Simulation summary

We ran PET-OMat-S (machine-learned potential) on MgCd$_{6}$S$_{7}$ (magnesium cadmium sulfide) (space group R3m) and found that its volume is 25.7 Å³/atom.
When SrPbSn$_{2}$O$_{6}$ (strontium lead tin oxide) (space group I$\bar{4}$2m) is calculated with G0W0+BSE, the refractive index at 589 nm with excitons is 2.188.
We ran EV93 on intermetallic Ti$_{7}$Sn$_{4}$ (space group R$\bar{3}$m) and found that its density of states within about 0.4 eV of the Fermi level is 1.008 states/eV per atom.
When MgCr$_{3}$VSe$_{8}$ (magnesium chromium vanadium selenide) (space group R3m) is calculated with r2SCAN meta-GGA, the volume is 21.8 Å³/atom.
We ran r2SCAN meta-GGA on intermetallic Ru$_{3}$Co$_{4}$Ga (space group P4/mmm) (remark: doubtful: it includes the strain energy of another functional's geometry) and found that its formation energy is 0.22 eV/atom.
When UCu$_{2}$Si$_{2}$ (uranium copper silicide) (space group I4/mmm) is calculated with DFT (PBEsol), the lattice constant a is 3.899 Å, the lattice constant c is 9.938 Å, the density is 9.261 g/cm³ and the mean distance to the nearest neighbour is 2.472 Å. When it is measured, a = 3.981, c = 9.939 Å (polycrystal, X-ray powder diffraction).
When NaAlSe$_{2}$ (sodium aluminum selenide) (space group I$\bar{4}$2d) (+1.6% uniaxial deformation along [110]) is calculated with HSE06 hybrid DFT, the theoretical smallest direct gap is 3.665 eV, the hole mass (harmonic mean over directions) is 0.614 m_e, the energy relative to the unstrained cell is 0.397 meV/atom and the uniaxial stress, positive in tension is 0.292 GPa.
When ordered In$_{4.5}$Ga$_{0.5}$Pb (space group P4/mmm) (ε$_{biax}$ = +1.5% in the (010) plane, all other strains zero) is calculated with r2SCAN meta-GGA, the mean distance to the nearest neighbour is 3.272 Å, the shortest distance from Ga to its first shell of neighbours is 3.188 Å and the longest distance from Ga to its first shell of neighbours is 3.620 Å.
We ran PET-OMat-S (machine-learned potential) on Na3PTe4 (space group Pmn21) and found that its bulk modulus is 17 GPa.
We ran r2SCAN meta-GGA on C4 Hf1 Nb1 Ta1 W1 (space group Cm) (-1.5% uniaxial deformation along [001], cell otherwise fixed) and found that its mean distance to the nearest neighbour is 2.194 Å, its shortest distance from Ta to its first shell of neighbours is 2.191 Å and its longest distance from Ta to its first shell of neighbours is 2.236 Å.
When ordered Hf$_{2.5}$Zr$_{1.5}$PtCu (space group Cm) (6 GPa) is calculated with r2SCAN meta-GGA, the lattice constant a is 9.016 Å, the lattice constant b is 9.024 Å, the lattice constant c is 5.894 Å, the density is 12.62 g/cm³, the mean distance to the nearest neighbour is 2.805 Å and the shortest distance from Cu to its first shell of neighbours is 2.791 Å.
When intermetallic CoNiCu$_{4}$Al$_{4}$ (space group Cm) is calculated with DFT-LDA, the density of states within about 0.2 eV of the Fermi level is 0.532 states/eV per atom.
We ran EAM (force field) on intermetallic Fe$_{2}$Co$_{3}$PtNi$_{2}$ (space group Pmm2) and found that its volume is 11.4 Å³/atom.
We ran LAK on C2 Hf1 Si1 (space group Pmc2$_{1}$) and found that its theoretical smallest direct gap is 0.918 eV.
When C$_{3}$H$_{9}$ClSi (space group P2$_{1}$/m) (4 GPa) is calculated with HISS+SOC, the theoretical band gap is 8.31 eV.
We ran DFT (PBEsol) on La3Li2Sn2 (space group Immm) (-2.4% biaxial strain in the (001) plane) and found that its theoretical band gap is 0.00 eV.
We ran DFT (PBEsol) on Bi1 K4 Na2 Sb1 (space group P$\bar{6}$m2) and found that its lowest optical phonon at the zone centre (negative if imaginary) is 36.57 cm⁻¹.
When ordered YTi$_{0.5}$Hf$_{1.5}$Ir$_{3}$ (space group Immm) is calculated with optB88-vdW, the density of states within about 0.4 eV of the Fermi level is 0.692 states/eV per atom.
We ran vdW-DF2 on ordered Sn$_{0.5}$Ge$_{0.5}$O$_{2}$ (space group I$\bar{4}$) and found that its theoretical band gap is 2.23 eV.
When Ca$_{3}$Mn$_{2}$FeO$_{9}$ (calcium manganese iron oxide) (space group P3m1) is calculated with MACE-MPA-0 (machine-learned potential) (remark: without LO-TO splitting), the highest zone-center phonon is 630 cm-1.
When B2 CoFe (ε$_{biax}$ = +4.5% in the (110) plane, all other strains zero) is calculated with DFT-LDA, the density of states within about 0.2 eV of the Fermi level is 0.896 states/eV per atom, the mean Fermi velocity is 3.325 10⁵ m/s, the spin polarisation near the Fermi level is -64.47 %, the largest spin moment on one atom is 2.722 μB, the magnetocrystalline anisotropy (positive for an easy axis) is -0.042 meV/atom and the magnetocrystalline anisotropy per volume (positive for an easy axis) is -0.585 MJ/m³. Experiment gives unstrained Fe0.5Co0.5 (B2, Pm-3m) an ordered moment of 3 μB (for Fe, ordered alloy, approximate value, polarised neutron diffraction). Experiment gives unstrained Fe0.5Co0.5 (alloy) a magnetic anisotropy constant of -0.0068 MJ/m³ (293 K, K1; composition in %).
When CaAuAs (space group P-6m2) (-1.2% uniaxial strain along [1-100]) is calculated with HSE06 hybrid DFT, the theoretical band gap is 0.00 eV.
We ran WC on F1 Li1 Pb1 Se1 (space group P4/nmm) and found that its volume is 18.7 Å³/atom.
We ran PBEsol+DMFT on intermetallic MnIr$_{3}$ (space group Cmcm) and found that its largest lasting moment of a d shell in the paramagnet is 1.213 μB, its largest instantaneous moment of a d shell is 2.410 μB and its mass enhancement of the quasiparticles is 1.729.
When Ag2GeSTe2 (space group Cmc21) (+1.6% uniaxial strain along [100]) is calculated with r2SCAN meta-GGA, the median energy of the optical transitions is 2.961 eV, the energy relative to the unstrained cell is 0.673 meV/atom and the uniaxial stress, positive in tension is 0.499 GPa.
We ran DFT (PBEsol) on tetragonal tungsten bronze K$_{0.6}$Li$_{0.4}$NbO$_{3}$ (space group P4/mbm) (+1.5% (110) biaxial strain) and found that its hole mass (harmonic mean over directions) is 1.985 m_e, its energy relative to the unstrained cell is 6.541 meV/atom and its mean in-plane stress, positive in tension is 5.370 GPa.
We ran HSE06 hybrid DFT on GaAl4As5 (space group I-4m2) (+2% uniaxial strain along [110], other dimensions held) and found that its theoretical band gap is 2.06 eV.
When CoRhBr$_{6}$ (cobalt rhodium bromide) (space group R$\bar{3}$) is calculated with DFT (PBEsol), the formation energy is -0.43 eV/atom.
When Ru$_{8}$Ge (ruthenium germanide) (space group I4/mmm) is calculated with SevenNet-l3i5 (machine-learned potential), the formation energy is 0.04 eV/atom.
When Yb2O2S (space group P-3m1) (at 3 GPa) is calculated with DD-PBE0 (remark: 4f levels left out), the theoretical band gap is 4.50 eV.
We ran HSE06 hybrid DFT on Sr$_{2}$MnF$_{6}$ (strontium manganese fluoride) (space group Cmce) (cell parameters taken from Sr$_{2}$CuF$_{6}$) and found that its largest spin moment on one atom is 4.640 μB.
We ran PET-OMAD-S (machine-learned potential) on W2NbAl5 (space group I4/mmm) and found that its volume is 15.4 Å³/atom.